{"compound": "Cu4Ge2Ni5Sb", "space_group": "No. 156", "method": "DFT (r2SCAN)", "remark": "doubtful: the cells may differ in a second way, such as a distortion that only some of them made, so their differences needn't come from the stated change", "mean density of states in a window of roughly ±0.4 eV centred on EF [states/eV per atom]": 0.465}
{"compound": "PtWSe4", "space_group": "R-3m", "method": "revTPSS", "mean density of states in a window of roughly ±0.2 eV centred on EF [states/eV per atom]": 0.231}
{"compound": "Sr2IrAl2", "space_group": "C2/m", "method": "DFT (r2SCAN)", "mean atomic volume [Å3/atom]": 26.6}
{"compound": "Ge2Hg2SSe", "space_group": "No. 11", "method": "DFT-PBEsol", "mass per unit volume [g/cc]": 7.667, "average distance from each atom to its closest neighbor [Å]": 2.643}
{"compound": "YFeO3 (yttrium orthoferrite)", "space_group": "No. 99", "method": "DFT (r2SCAN)", "remark": "not the ground state", "total magnetic moment per atom [μB/atom]": 1.00}
{"compound": "AlCuNiPt", "space_group": "No. 47", "method": "PET-OMat-S (machine-learned potential)", "heat of formation [eV per atom]": -0.56}
{"compound": "Au2BiInNi", "space_group": "No. 156", "method": "DFT-PBEsol", "heat of formation [eV per atom]": 0.07}
{"compound": "Te2Se", "space_group": "P-3m1", "method": "RPA@r²SCAN", "E − E(P63mc) [meV atom⁻¹]": 42.87}
{"compound": "ZnP2 (zinc diphosphide)", "space_group": "No. 33", "system": "pressurized to 20 GPa", "method": "M05-2X", "calculated Eg (direct) [eV]": 4.495, "observed": "ZnP2 (P41212) at ambient pressure: smallest direct gap 2.46 eV (optical spectra)"}
{"compound": "AgGeInTe4Zn", "space_group": "No. 82", "method": "PET-OMAD-S (machine-learned potential)", "lowest optical-branch frequency at the BZ center (negative for an imaginary mode) [cm^-1]": 22.89}
{"compound": "NaP2TlZn2", "space_group": "No. 164", "method": "MS-B86bl", "calculated Eg (direct) [eV]": 1.391}
{"compound": "CdSe (cadmium selenide)", "space_group": "No. 136", "system": "+4.5% (100) biaxial strain", "method": "PET-OMat-S (machine-learned potential)", "strain energy [meV atom⁻¹]": 20.08, "average in-plane normal stress (+ tensile, − compressive) [GPa]": 2.369}
{"compound": "Al3In4P6Sb", "space_group": "No. 160", "method": "DFT-PBEsol", "conduction-band effective mass [m₀]": 0.10}
{"compound": "ZnO", "space_group": "P3m1", "system": "+3.6% biaxial strain in the (0001) plane", "method": "DFT-PBEsol", "conduction-band effective mass [m₀]": 0.12, "observed": "unstrained ZnO (P63mc): electron mass 0.27 m_e (mean value)"}
{"compound": "Hg3Mg2Si4Sr2Zn", "space_group": "No. 8", "system": "Cm-type order, 50% pairs of dissimilar atoms", "method": "PET-OMAD-S (machine-learned potential)", "heat of formation [eV per atom]": -0.23}
{"compound": "Co4Mn3Pt3", "space_group": "No. 156", "method": "PBEsol+DMFT", "largest local d moment surviving at long times in the paramagnet [μ_B]": 1.348, "maximum instantaneous local moment of a d shell [μ_B]": 2.381, "quasiparticle mass renormalisation": 2.442}